Experimentally, RuV (Pm-3m) has a volume of 13.37 Å³/atom (diffraction). Calculations on B2 RuV with PET-OMat-S (machine-learned potential) yield a volume of 13.6 Å³/atom.
Calculations on ZnCdMgO<sub>3</sub> (space group P2<sub>1</sub>, #4) (under biaxial strain of +3% in the (001) plane) with PBEsol (remark: doubtful: it relaxed to a cell whose proportions differ from the given one's by over 8%) yield a volume of 13.0 Å³/atom.
Calculations on TiZrBa<sub>2</sub>O<sub>6</sub> (space group Fm-3m, #225) (-1% strain applied along the [111] axis) with rigid-ion Morse (force field) yield a volume of 13.6 Å³/atom.
Calculations on SnHf3O8 (space group P3m1) with PBEsol yield a volume of 29.5 Å³/atom.
Experiment gives Nb (Im-3m) a volume of 18.07 Å³/atom (diffraction). Calculations on Nb with r2SCAN yield a volume of 18.0 Å³/atom.
With PBEsol, we obtain for CoMgO<sub>2</sub> (space group P3m1, #156) (remark: not the ground state) a volume of 11.5 Å³/atom.
In the lab, unstrained SiC (P3m1) shows a volume of 10.34 Å³/atom (diffraction). With Vashishta (force field), we obtain for 19H-SiC (under biaxial strain of +2.4% in the (0001) plane) a volume of 10.6 Å³/atom.
Calculations on Cu<sub>2</sub>PdAuCe<sub>4</sub> (space group Pmmm, #47) with PBE yield a volume of 21.6 Å³/atom.
Measurements on unstrained PdTh (Pnma) find a volume of 24.25 Å³/atom (diffraction). Calculations on PdTh (space group Pnma, #62) (under biaxial strain of +0.5% in the (001) plane) with SevenNet-0 (machine-learned potential) yield a volume of 24.7 Å³/atom.
With PBE+U, we obtain for Cd2NiWO6 (space group R-3) a volume of 12.0 Å³/atom.
As measured, SrSe (Fm-3m) has a volume of 30.23 Å³/atom (diffraction). Calculations on rock-salt SrSe with LDA yield a volume of 28.8 Å³/atom.
With GFN1-xTB (tight binding), we obtain for Si<sub>5</sub>GeN<sub>8</sub> (space group Pm, #6) a volume of 11.6 Å³/atom.
Calculations on ZnAuMn<sub>2</sub> (space group P4/mmm, #123) with PBE (remark: not the ground state) yield a volume of 15.4 Å³/atom.
Measurements on GeTe (Fm-3m) at ambient pressure find a volume of 27.27 Å³/atom (diffraction). Calculations on rhombohedral GeTe (3 GPa) with SCAN yield a volume of 25.1 Å³/atom.
Calculations on Zn2SSe (space group Cm) with Stillinger-Weber (force field) yield a volume of 21.4 Å³/atom.
With PBE, we obtain for VNbTaC<sub>2</sub> (space group R3m, #160) (+2.25% strain applied along the [0001] axis) a volume of 12.2 Å³/atom.
With PBE, we obtain for ZrAu<sub>2</sub>BaSe<sub>4</sub> (space group Imm2, #44) a volume of 31.8 Å³/atom.
Calculations on Ni3Ag3Sn2 (space group Pmm2) with PBE yield a volume of 16.2 Å³/atom.
Calculations on ReWP<sub>4</sub> (space group Cm, #8) with MACE-MPA-0 (machine-learned potential) yield a volume of 14.3 Å³/atom.
Calculations on GeSc4Te7 (space group P-3m1) with rev-vdW-DF2 yield a volume of 29.2 Å³/atom.
As measured, TaGe2 (P6222) has a volume of 15.79 Å³/atom (diffraction). Calculations on C40 TaGe<sub>2</sub> with r2SCAN yield a volume of 16.0 Å³/atom.
With PBE, we obtain for LiSbTe<sub>2</sub> (space group R-3m, #166) a volume of 28.8 Å³/atom.
Calculations on RbBrF<sub>6</sub> (space group R-3, #148) with PBEsol yield a volume of 16.3 Å³/atom.
With rev-vdW-DF2, we obtain for NiMnP<sub>2</sub>S<sub>6</sub> (space group C2, #5) (under biaxial strain of -3.6% in the (001) plane) a volume of 17.9 Å³/atom.
With PET-OMat-S (machine-learned potential), we obtain for ScInBN3 (space group C2/m) a volume of 12.5 Å³/atom.
With LAK, we obtain for PtCu3 (space group Pm-3m) a volume of 13.2 Å³/atom.
In experiments on unstrained PbTiO3 (P4mm), the volume is 12.66 Å³/atom (90 K, diffraction). With PBEsol, we obtain for tetragonal PbTiO3 (space group P4mm) (+2.4% uniaxial strain along [100]) a volume of 12.6 Å³/atom.
Calculations on Sn<sub>3</sub>TiS<sub>8</sub> (space group R-3m, #166) with r2SCAN yield a volume of 22.9 Å³/atom.
Experimentally, unstrained YAs (Fm-3m) has a volume of 24.21 Å³/atom (diffraction). Calculations on rock-salt YAs (space group Fm-3m, #225) (-0.75% strain applied along the [001] axis) with PBEsol yield a volume of 23.6 Å³/atom.
With PET-MAD-S 1.6 (machine-learned potential), we obtain for SiSn (space group P6<sub>3</sub>mc, #186) (+2% strain applied along the [1-100] axis) a volume of 27.7 Å³/atom.
With GFN1-xTB (tight binding), we obtain for SnGeC<sub>14</sub> (space group P-4m2, #115) (under biaxial strain of +1% in the (001) plane) a volume of 7.4 Å³/atom.
When CsPbCl3 (Pm-3m) is measured, the volume is 35.22 Å³/atom (diffraction). With PBE, we obtain for cubic CsPbCl3 (space group Pm-3m) a volume of 37.6 Å³/atom.